First-principles data

Q: What does r²SCAN give for the (001) surface plane of LaReIrSi2 (space group I-4m2)?
A: The electron work function is 2.10 eV.

Task: estimate the r²SCAN result for In17RuMo2SbO36 (space group P1).
Answer: ΔEf -1.80 eV per atom

Q: What does r2SCAN+rVV10 give for GeTe (space group Pnma)?
A: The ΔEf is -0.01 eV per atom.
Experimentally, GeTe (R3m) has a formation enthalpy of -7.8 kcal/mol (298 K).

Q: What does r2SCAN+rVV10 give for Al3SbP2 (space group I-4m2)?
A: The volume is 23.0 A^3/atom.

Q: What does HSE06 give for orthorhombic CaSnO3?
A: The calculated smallest direct gap is 4.33 eV, the calculated SOC-corrected band gap is 4.23 eV, the theoretical density is 5.57 g/cm^3 and the energy relative to the most stable decomposition products is -9 meV/atom.
Experiment gives it an optical gap of 4.44 eV (at an unstated temperature) and a density of 5.572 g/cm³ (perovskite type, X-ray cell volume).

Q: What does r²SCAN give for HgUO4 (space group Cmmm)?
A: The net spin moment is 0.00 μB per atom.

Q: What does r2SCAN+rVV10 give for CaSnSeS (space group R3m)?
A: The G is 33 GPa and the Young's modulus (Y) is 82 GPa.

Task: estimate the GGA-PBEsol result for the (114) surface plane of Ac3Co2Ni4B6C3 (space group I4/mmm) (no spin).
Answer: γ_surf 1.40 J/m^2

Task: estimate the G0W0 from HSE06 result for zinc-blende InAs (space group F-43m) (start: HSE06).
Answer: lowest direct HSE06+G0W0 bandgap 0.64 eV and Eg^dir − Eg (HSE06+G0W0) 0.00 eV
When it is measured, the band gap is 0.35 eV (zincblende, 300 K).

Q: What does r²SCAN give for Er4BiSb3 (space group Pm-3m)?
A: The G is 42 GPa and the Young's modulus (Y) is 104 GPa.

Task: estimate the r2SCAN+U+rVV10 result for CuS4O13 (space group P2_1/c).
Answer: volume 13.0 A^3/atom

Q: What does r²SCAN give for RaWS4 (space group P4/nbm)?
A: The net spin moment is 0.00 μB per atom.

Task: estimate the r2SCAN+rVV10 result for CsSc3Te5 (space group C2/m).
Answer: ΔEf -1.48 eV per atom

Q: What does r²SCAN give for ErCu2Al3 (space group P6/mmm)?
A: The volume is 16.2 A^3/atom.

Task: estimate the r2SCAN+U result for VP2O7 (space group P-1).
Answer: calculated smallest direct gap 1.11 eV

Task: estimate the r²SCAN result for BaLaBiZnO6 (space group Pc).
Answer: volume 14.1 A^3/atom

Task: estimate the r²SCAN result for HgBeF4 (space group I4_1/a).
Answer: net spin moment 0.00 μB per atom

Task: estimate the r²SCAN result for Li7Ag2As3 (space group Cc).
Answer: net spin moment 0.00 μB per atom

Q: What does r²SCAN give for CsMg6Hf11Cd3ZnB30 (space group P31m)?
A: The volume is 13.2 A^3/atom.

Q: What does r²SCAN give for CoScO3 (space group Ibca)?
A: The theoretical density is 4.60 g/cm^3, the energy relative to the most stable decomposition products is 166 meV/atom and the E_coh is 5.88 eV per atom.

Task: estimate the r2SCAN+rVV10 result for InZrTe (space group P4/nmm).
Answer: B0 89 GPa

Task: estimate the rev-vdW-DF2 result for Bi2S3 (space group P-3c1).
Answer: ΔEf -0.39 eV per atom
In the lab, Bi2S3 (bismuthinite, Pnma) shows a formation enthalpy of -143.1 kJ/mol.

Q: What does r²SCAN give for Bi2Zn3B7N7 (space group P3)?
A: The ΔEf is -0.91 eV per atom.

Q: What does r2SCAN+rVV10 give for Nb6Sb3Te11 (space group R3m)?
A: The theoretical density is 8.03 g/cm^3, the E_coh is 4.31 eV per atom and the Fermi-level density of states is 0.269 per eV per atom.